DFT results

Formula & Space group & Functional & Average electron effective mass [m₀] & lab value \\
\hline
PbNp$_2$Br$_8$ & C2/m & r2SCAN+rVV10 & 12.00 & - \\
HgBeS$_2$ & Pna2$_1$ & r2SCAN meta-GGA & 0.27 & - \\
Tl$_3$Np$_3$ZrS$_8$ & R$\bar{3}$m & r2SCAN+rVV10 & 0.53 & - \\
AgGaTeSe & Cc & r2SCAN+rVV10 & 0.10 & - \\
CuAsTeSe & R3m & r2SCAN+rVV10 & 0.42 & - \\
CsCdAsO$_4$ & R$\bar{3}$ & r2SCAN meta-GGA & 0.45 & - \\
RaBi2F8 & C2/m & r2SCAN meta-GGA & 1.10 & - \\
C$_{12}$H$_6$N$_2$S$_3$ & P$\bar{1}$ & r2SCAN+rVV10 & 7.40 & - \\
NaSr3Y(PO4)3F & P-3 & r2SCAN meta-GGA & 0.52 & - \\
TlEuW$_2$O$_8$ & C2/c & r2SCAN meta-GGA & 13.00 & - \\
Sr2P6O17 & P21 & r2SCAN meta-GGA & 0.53 & - \\
Nd3SbO7 & Cmcm & r2SCAN meta-GGA & 0.57 & - \\
Bi$_2$S$_3$ & R$\bar{3}$m & r2SCAN+rVV10 & 0.26 & Bi2S3 (Pnma): electron mass = 0.76 m_e (polycrystal, 3.4e+19 carriers per cm³, 295 K) \\
Lu$_2$(SO$_4$)$_3$ & R$\bar{3}$c & r2SCAN meta-GGA & 0.58 & - \\
Rb4CdBr6 & R-3c & r2SCAN+rVV10 & 0.46 & - \\
Rb$_3$GaF$_6$ & P$\bar{1}$ & r2SCAN meta-GGA & 0.51 & - \\
Na$_2$SiAs$_2$ & Ibam & r2SCAN meta-GGA & 0.71 & - \\
La$_4$AsP$_2$N & Cmcm & r2SCAN+rVV10 & 0.33 & - \\
C$_{14}$H$_{18}$N$_4$ & Pc & r2SCAN+rVV10 & 4.50 & - \\
Mg$_5$MnCl$_{12}$ & C2/m & r2SCAN+U+rVV10 & 5.40 & - \\
PIO$_4$ & C2/c & r2SCAN meta-GGA & 1.30 & - \\
LiPdH$_2$F$_8$ & P$\bar{1}$ & r2SCAN+rVV10 & 9.10 & - \\
RbMnRu$_2$O$_8$ & P$\bar{1}$ & r2SCAN meta-GGA & 4.80 & - \\
fluorite PuO$_2$ & - & r2SCAN meta-GGA & 6.40 & - \\
CsAuI2Cl & I4/mmm & r2SCAN+rVV10 & 0.19 & - \\
KAmAsS$_4$ & P2$_1$/m & r2SCAN+rVV10 & 1.50 & - \\
Rb$_2$Bi$_2$(SeO$_3$)$_3$F$_2$ & Cm & r2SCAN meta-GGA & 0.60 & - \\
TlAcGeS$_4$ & P2$_1$/m & r2SCAN+rVV10 & 0.57 & - \\
monoclinic BaCoTe2O8 & C2/m & r2SCAN+U & 0.55 & - \\
C6H10Br2Cl2CuN8 & P21/c & r2SCAN+rVV10 & 5.80 & - \\
LaCo3Cr4O12 & Im-3 & r2SCAN+U & 41.00 & - \\
olivine-type NaSmGeO$_4$ & - & r2SCAN meta-GGA & 0.46 & - \\